Computed values

PBEsol predicts that ordered Ge₀.₇₅Si₀.₂₅ in P3m1 has a lattice constant a of 3.960 Å, a lattice constant c of 13.05 Å, a density of 4.609 g/cm³, a mean distance to the nearest neighbour of 2.425 Å, a shortest distance from Si to its first shell of neighbours of 2.416 Å and a longest distance from Si to its first shell of neighbours of 2.422 Å. HSE06@PBE gives BiIn₃O₆ in R3 (under biaxial strain of +2.4% in the (11-20) plane) a calculated smallest direct gap of 3.370 eV. PBE+U predicts that AgTl4MnF9 in Pmc21 has a volume of 19.2 Å³/atom. PBEsol gives Ta₂O₅ in Cmmm (at 5 GPa) a calculated smallest direct gap of 2.740 eV. In experiments on Ta2O5 (Amm2) at ambient pressure, the band gap is 4.0 eV (powder, diffuse reflectance). MACE-MPA-0 (machine-learned potential) gives Ca₂HfNbO₆ in P4/mmm (remark: without LO-TO splitting) a highest zone-center phonon of 737 cm-1. PBE+U predicts that Tl2MnVF7 in Imma has a magnetic moment of 0.64 μB/atom. PBEsol gives cubic perovskite PbZrO₃ a bulk modulus of 170 GPa. Measurements on PbZrO3 (orthorhombic (I), Pbam) find a bulk modulus of 154 GPa (Birch-Murnaghan fit with K' fixed at 4, high-pressure X-ray diffraction). LDA gives Au₂HgIn in P-6m2 (at 0.5 GPa) a volume of 21.4 Å³/atom. PBEsol predicts that ordered AlAs₀.₇₅Sb₀.₂₅ in Amm2 (remark: doubtful) has a static dielectric constant of 12.4. PET-OMat-S (machine-learned potential) predicts that ordered Hf₀.₅Zr₀.₅N in C2/m (remark: without LO-TO splitting) has a highest zone-center phonon of 625 cm-1. PBEsol gives MnS in P6₃/mmc (at 7.5 GPa) a volume of 12.3 Å³/atom. In the lab, MnS (F-43m) at ambient pressure shows a volume of 21.95 Å³/atom (diffraction). PBE+D3(BJ) predicts that ordered WSe₁.₂₅Te₀.₇₅ in Cm ([100], [010] shear strain component = +5.4%) (remark: doubtful) has an electron effective mass of 0.43 m_e. r²SCAN predicts that ordered Cd₀.₅Zn₀.₅O in P3m1 (under biaxial strain of +4.5% in the (0001) plane) has a strain normal to the (0001) plane of -5.277 %. vdW-DF gives WTi₃Se₅TeS₂ in P3m1 ([1-100], [0001] shear strain component = +4.5%) (remark: doubtful: it includes the strain energy of another functional's geometry) an energy relative to the unstrained cell of 0.965 meV/atom. PBE predicts that BP in R-3m has an elastic Debye temperature of 1051 K. In experiments on BP (F-43m), the Debye temperature is 985 K. SevenNet-l3i5 (machine-learned potential) predicts that Ba₃Ti₂SnO₉ in Amm2 (uniaxial strain ε = +0.8% along [001]) has a volume of 13.8 Å³/atom. PBE+U gives NaPtFeO₃ in Fddd a lattice constant a of 6.244 Å, a lattice constant b of 8.477 Å and a lattice constant c of 21.46 Å. PBEsol predicts that Al₂Ti in Immm has a density of states within about 0.2 eV of the Fermi level of 0.986 states/eV per atom and a mean Fermi velocity of 3.175 10⁵ m/s. PBE+D3(BJ) predicts that ordered GaSe₀.₂₅S₀.₇₅ in P3m1 (+1.5% (0001) biaxial strain, out-of-plane dimension fixed) has an electron effective mass of 0.17 m_e. PET-OMat-S (machine-learned potential) predicts that kieserite-type MgH₂SeO₅ in C2/c (uniaxial strain ε = +3% along [010]) has a volume of 11.4 Å³/atom. PW91 predicts that TaW₄Ru₃ in Cmmm (lattice fixed to that of TaW₄Mo₃) has a density of states within about 0.2 eV of the Fermi level of 1.284 states/eV per atom. rev-vdW-DF2 predicts that PtSiCSn in P3m1 (under biaxial strain of +0.75% in the (0001) plane) has a volume of 16.4 Å³/atom. WC predicts that HfTeF₂ in P4/mmm has a volume of 23.4 Å³/atom. MACE-MPA-0 (machine-learned potential) gives ScVPt₂ in Amm2 (remark: without LO-TO splitting) a highest zone-center phonon of 211 cm-1.